Simulation summary

tetragonal zinc manganese nitride (ZnMn4N5) (space group I4/m)
functional: r2SCAN, harmonic
lowest Γ-point optical phonon frequency (r2SCAN, negative if imaginary): 152 cm-1
highest Γ-point phonon frequency without LO-TO splitting (r2SCAN): 540 cm-1
softest cell-doubling zone-boundary phonon in r2SCAN (imaginary frequencies given as negative): 108 cm-1
softest unstable phonon frequency calculated with the r2SCAN functional (negative, or 0 if there is none): 0 cm-1
phonon cutoff frequency from r2SCAN: 599 cm-1
r²SCAN mean phonon frequency: 319 cm-1

cubic TiTaRe2 intermetallic (space group Fm-3m)
functional: r2SCAN
E_f: -0.51 eV per atom

orthorhombic protactinium beryllium boride (Pa2BeB10) (space group Cmmm)
functional: r2SCAN
E_f: -0.53 eV per atom

orthorhombic platinum monogermanide
functional: anisotropic Eliashberg theory in r2SCAN
r2SCAN superconducting critical temperature from the anisotropic Eliashberg equations: 0.1 K
lab value: superconducting temperature 0.4 K

MgMo2N2S2 (space group P-3m1)
functional: MPB, on r2SCAN with the gap of HSE06
minimum center-to-center spacing of two waveguides at a wavelength of 1550 nm: 1004 nm

orthorhombic aluminum niobium oxide (Al5Nb3O12) (space group Cmcm)
functional: r2SCAN+rVV10
mean atomic volume: 10.0 Å³ per atom

cubic sodium bismuth telluride (NaBiTe2) (space group Fd-3m), (100) surface plane
functional: r2SCAN
surface energy σ: 0.23 J/m²

β-gallia (space group C2/m)
functional: HSE06
E_f: -1.96 eV per atom
lab value: formation enthalpy -1089.1 kJ/mol (β, monoclinic)

tetragonal lead lanthanum sulfide (PbLa10S16) (space group P-4)
functional: r2SCAN
shear modulus of elasticity: 33 GPa
E: 85 GPa

GeSi3 (space group R3m)
functional: r2SCAN+rVV10
mean atomic volume: 20.6 Å³ per atom

Fe4CoNi2 (space group R-3m), (10-14) surface
functional: r2SCAN
surface energy σ: 2.49 J/m²

AlBO3 (space group P21/c)
functional: r2SCAN
magnetization M: 0.00 μB per atom

CaAgI3 (space group C2/c)
functional: r2SCAN
crystallographic density D_x: 4.43 g/cm3
E_compound − E_competing phases: 23 meV atom⁻¹
cohesive energy (E_coh): 2.97 eV per atom

rhombohedral As2CaGa2Si2 (space group R-3m)
functional: r2SCAN+rVV10
crystallographic density D_x: 4.19 g/cm3
E_compound − E_competing phases: 10 meV atom⁻¹
cohesive energy (E_coh): 3.98 eV per atom

tetragonal magnesium aluminum telluride (MgAl2Te4) (space group P-42m)
functional: r2SCAN+rVV10
magnetization M: 0.00 μB per atom

tetragonal GeHRuY (space group P4/nmm)
functional: r2SCAN
mean atomic volume: 15.2 Å³ per atom